First-principles data

rhombohedral Sc$_2$Nb$_2$CN$_3$ in R$\bar{3}$m was studied in PET-MAD-S 1.6 (machine-learned potential), where its K$_0$ equals 223 GPa.

In the lab, GaN (NaCl type, Fm-3m) shows a bulk modulus of 208 GPa (bulk material, high-pressure phase, high-pressure X-ray diffraction). NaCl-type GaN (at a pressure of 10 GPa) was studied in DFT (PBEsol), where its K$_0$ equals 277 GPa.

Measurements on ScN (Fm-3m) find a bulk modulus of 221 GPa (powder, synchrotron XRD in a diamond anvil cell to 53.9 GPa). ScN in P63mc (on the lattice of InN) was studied in PET-OMAD-S (machine-learned potential), where its K$_0$ equals 98 GPa.

trigonal LaAlInN$_3$ in P3m1 was studied in PET-MAD-S 1.6 (machine-learned potential), where its K$_0$ equals 162 GPa.

Na2SrCdSb2 in Pmc21 was studied in PET-MAD-S 1.6 (machine-learned potential), where its K$_0$ equals 30 GPa.

Within PET-OMat-S (machine-learned potential), monoclinic CoPdSi$_2$ in P2$_1$ is found to have a K$_0$ of 183 GPa.

orthorhombic YSc$_2$N$_3$ in Cmcm was studied in DFT (PBE), where its K$_0$ equals 148 GPa.

Within optB86b-vdW, cubic VC is found to have a K$_0$ of 316 GPa.

CoIrSi4 in P4/mmm was studied in MACE-MPA-0 (machine-learned potential), where its K$_0$ equals 165 GPa.

monoclinic FeCo$_2$Ni in C2/m was studied in PET-OMat-S (machine-learned potential), where its K$_0$ equals 175 GPa.

tetragonal Ba$_2$TiTaO$_6$ in P4/mmm was studied in DFT (PBE), where its K$_0$ equals 158 GPa.

Measurements on PbHfO3 (orthorhombic perovskite, Pbam) find a bulk modulus of 142 GPa. Within CHGNet 0.3.0 (machine-learned potential), cubic PbHfO$_3$ is found to have a K$_0$ of 170 GPa.

Within MACE-MPA-0 (machine-learned potential), trigonal TiNbN$_2$ in P3m1 is found to have a K$_0$ of 224 GPa.

In the lab, FeSi (P213) shows a bulk modulus of 176 GPa (B20, single crystal, single-crystal X-ray diffraction). naquite (FeSi) was studied in DFT (PBEsol), where its K$_0$ equals 240 GPa.

orthorhombic Zn$_2$SbTaAs$_4$ in Pmm2 was studied in MACE-MPA-0 (machine-learned potential), where its K$_0$ equals 63 GPa.

Experimentally, InTe (I4/mcm) has a bulk modulus of 28.7 GPa (high-pressure diffraction). Within r2SCAN+D3(BJ), hexagonal InTe in P6$_3$/mmc is found to have a K$_0$ of 23 GPa.